* Cu₅Al₁₁ (P4mm): WC density of states within about 0.4 eV of the Fermi energy 0.323 states/eV per atom
* (100)-oriented Cd₂SnSiP₄ surface (I-4), d_slab = 11.5 Å: MS1 (remark: doubtful: it includes the strain energy of another functional's geometry) surface energy per unit area 0.8 J/m²
* La₃SnO (R-3m), N atom occupying an O lattice site, 1-in-7 replacement: DFT-HSE06 density of states within about 0.4 eV of the Fermi energy 0.701 states/eV per atom
* NaSr4B3N6 (Im-3m), neutral B-on-N antisite, 28-atom cell: DFT-r2SCAN total magnetic moment per cell 2 μB, largest on-site spin moment 0.334 μB
* WCr3 (Fm-3m), (110) surface, 4.1 Å film: DFT-HSE06 (remark: doubtful: it includes the strain energy of another functional's geometry) surface energy per unit area 3.5 J/m²
* RaIn2P2 (P63/mmc), neutral In vacancy, 30-atom cell: EV93 total magnetic moment per cell 1.003 μB, largest on-site spin moment 0.111 μB
* LaIrRhAs₂ (P4/nmm): DFT-PBEsol E_f -0.9 eV/atom
* BeCdHgTe₃ (Cm), neutral vacant Hg site, 36-atom simulation cell: DFT-HSE06 theoretical maximum bandgap in the neighbourhood of the Fermi energy 1.440 eV, theoretical E_LUMO − E_HOMO 0.000 eV
* YIn₂Sc₃Pd₆ (Immm): PET-MAD-S 1.6 (machine-learned potential) E_f -0.9 eV/atom
* (100)-oriented Ag₇Al surface (I4/mmm), d_slab = 10.1 Å: DFT-r2SCAN (remark: doubtful) density of states within about 0.2 eV of the Fermi energy 0.352 states/eV per atom
* Mg₄Pt₄Zn₃In (P-43m): PBEsol+SOC (remark: doubtful) density of states within about 0.4 eV of the Fermi energy 0.369 states/eV per atom
* (001)-oriented ScTiSi surface (P4/nmm), d_slab = 14.3 Å: optPBE-vdW surface energy per unit area 1.1 J/m²
* rutile SnO2 (P42/mnm), Rh substituting for Sn, 1 in 16: PET-OMat-S (machine-learned potential) substitutional energy 3.2 eV
* Zr4GeP2 (P21/m), neutral H interstitial, 28-atom cell: DFT-HSE06 density of states within about 0.4 eV of the Fermi energy 0.350 states/eV per atom
* tricalcium dinitride (Ca₃N₂) (C2/m), (100)-oriented surface, d_slab = 4.9 Å: DFT-HSE06 E_vac − E_CBM 2.1 eV
* UO2F2, S substituting for F in a sheet, 1 in 14: BEEF-vdW (remark: doubtful: the result may have an error that comes from the set-up or the analysis) ionisation energy 9.0 eV
* AcCdPO (P4/nmm): DD-r2SCANH theoretical band gap 2.2 eV
* Ti₅Ga₂Sn (Fmmm): DFT-r2SCAN density of states within about 0.4 eV of the Fermi energy 1.140 states/eV per atom
* (010)-oriented CoPt₅ surface (Cmmm), d_slab = 17.4 Å: r2SCAN+rVV10 theoretical band gap 0.0 eV
* Ti2NbPd (P4/mmm): DFT-PBEsol E_f -0.3 eV/atom
* Sc₇AlN₈ (Pmmm), P atom occupying a N lattice site (site 1 of 4), 1-in-16 replacement: DFT-r2SCAN a-axis length 3.191 Å, length of lattice vector b 6.348 Å, unit-cell parameter c 9.084 Å, doped-site bond distance d_avg, averaged over the 6 nearest neighbours 2.412 Å, lattice volume change on a per-atom basis 4.285 %
* ZrTaIr₂ (P4/mmm): DFT-r2SCAN a-axis length 2.988 Å, unit-cell parameter c 7.527 Å
* (11-20)-oriented NaAcTe₂ surface (R-3m), d_slab = 7.1 Å: PET-MAD-S 1.6 (machine-learned potential) surface energy per unit area 0.7 J/m²
* HfAgZn (I4mm): PET-OMAD-S (machine-learned potential) GH 36.96 GPa, E_VRH 99.91 GPa, elastic constant C11 133.2 GPa, elastic constant C12 99.19 GPa, elastic constant C13 101.8 GPa, elastic constant C33 139.7 GPa
* MoRh3Al2 (P4/mmm), (110) surface, 6.1 Å film: r2SCAN+rVV10 density of states within about 0.2 eV of the Fermi energy 0.658 states/eV per atom
* Mo2AsS2 (P21/m), (110) surface, 11.2 Å film: r2SCAN+SOC (remark: doubtful: it includes the strain energy of another functional's geometry) surface energy per unit area 1.7 J/m²
* (100)-oriented layered perovskite Sr₂VO₄ surface, d_slab = 7.6 Å: HSE12s (remark: doubtful) theoretical band gap 1.1 eV; vs measured: Sr2VO4 (I4/mmm): band gap = 0.2 eV (film, optical conductivity)
* SrIrNiZn (R3m): GAM theoretical band gap 0.0 eV
* SrAu₂Al₂, film with its surfaces parallel to the (100) planes, thickness t ≈ 9 Å (ordered-cell indices): DFT-HSE06 theoretical band gap 0.0 eV
* Se₂S (C2), Sb atom occupying a S lattice site, 1-in-18 replacement: r2SCAN+D3(BJ) a-axis length 7.341 Å, length of lattice vector b 4.466 Å, unit-cell parameter c 4.837 Å, doped-site bond distance d_avg, averaged over the 2 nearest neighbours 2.599 Å, lattice volume change on a per-atom basis -0.056 %
* Cs₂SnCl₂I₂ (I4/mmm): PBEsol+D3 electron band mass 0.27 m0
* Ca₂HgBr₆ (C2/m), atomically thin sheet, 3 layers thick: HSE06+D3(BJ) electron band mass 0.48 m0